Computed values

With r2SCAN+D3(BJ)-ATM, we obtain for tetragonal BaAu<sub>2</sub>O<sub>4</sub> (I4<sub>1</sub>/a) (+2.4% [001] uniaxial strain) (remark: without LO-TO splitting) a highest optical phonon frequency at Γ of 608 1/cm.

Calculations on tetragonal Rb<sub>2</sub>CsTcO<sub>4</sub> (I-4) with DFT-LDA yield an average electron effective mass of 1.39 m₀.

Calculations on tetragonal NiAgIn<sub>4</sub> (P4/mmm) (under an applied pressure of 1.5 GPa) with r2SCAN meta-GGA yield an average DOS within approximately ±0.2 eV of the Fermi level of 0.351 states/eV per atom.

Measurements on unstrained CaSnO3 (R-3) find a = 5.487, c = 15.287 Å (diffraction). Measurements on unstrained CaSnO3 (perovskite type, Pnma) find a density of 5.572 g/cm³ (X-ray cell volume). Calculations on rhombohedral CaSnO<sub>3</sub> (calcium tin oxide) (R-3) (-3% [11-20] uniaxial strain) with HSE06 hybrid DFT yield a lattice constant c of 15.44 angstrom, a density of 5.192 g/cc, a mean NN distance of 2.086 angstrom, a shortest bond length from Ca to its first coordination sphere of 2.271 angstrom, a maximum first-shell bond length around calcium of 2.502 angstrom and an average lateral strain of 1.073 %.

Calculations on trigonal InGa<sub>5</sub>As<sub>6</sub> (P31m) with LAK (remark: doubtful: it includes the strain energy of another functional's geometry) yield a ΔH<sub>f</sub> of -0.45 eV atom⁻¹.

Calculations on orthorhombic LiGaSSe (I2<sub>1</sub>2<sub>1</sub>2<sub>1</sub>) with PET-OMAD-S+D3(BJ) (machine-learned potential) yield a θ<sub>D</sub> from the mean sound velocity of 261.1 K.

In the lab, LaScO3 (Pnma) shows a band gap of 6.0 eV (onset of optical conductivity). With AM05, we obtain for monoclinic LaScO<sub>3</sub> (lanthanum scandate) (P2<sub>1</sub>/m) a calculated smallest valence-to-conduction band gap at the same k-point of 4.063 eV.

Calculations on ZrSiNbN3 (P3m1) with DFT (PBEsol) yield an average DOS within approximately ±0.2 eV of the Fermi level of 0.281 states/eV per atom, a Voigt–Reuss–Hill shear modulus of 160.9 GPa, a Young's modulus E in the Hill approximation of 404.8 GPa, an elastic constant C<sub>11</sub> of 464.0 GPa, an elastic constant C<sub>12</sub> of 197.9 GPa and an elastic constant C<sub>13</sub> of 163.4 GPa.

Calculations on orthorhombic LaAgZnAl<sub>2</sub> (Imm2) with PET-MAD-S 1.6 (machine-learned potential) yield a Voigt–Reuss–Hill shear modulus of 36.63 GPa, a Young's modulus E in the Hill approximation of 94.99 GPa, a ν (Hill average) of 0.297, a longitudinal wave velocity of the polycrystalline aggregate of 4.605 km/s, a transverse acoustic velocity v<sub>T</sub> in polycrystalline form of 2.476 km/s and a θ<sub>D</sub> from the mean sound velocity of 301.4 K.

Calculations on trigonal InGaSSe (P3m1) with CAM-B3LYP yield a calculated energy gap of 3.85 eV.

With HSE06 hybrid DFT, we obtain for hexagonal LaGdCo<sub>6</sub>B<sub>4</sub> (P6/mmm) a calculated energy gap of 0.00 eV.

With HSE12, we obtain for cubic MgCs2GeCl6 (#225) an average electron effective mass of 0.42 m₀.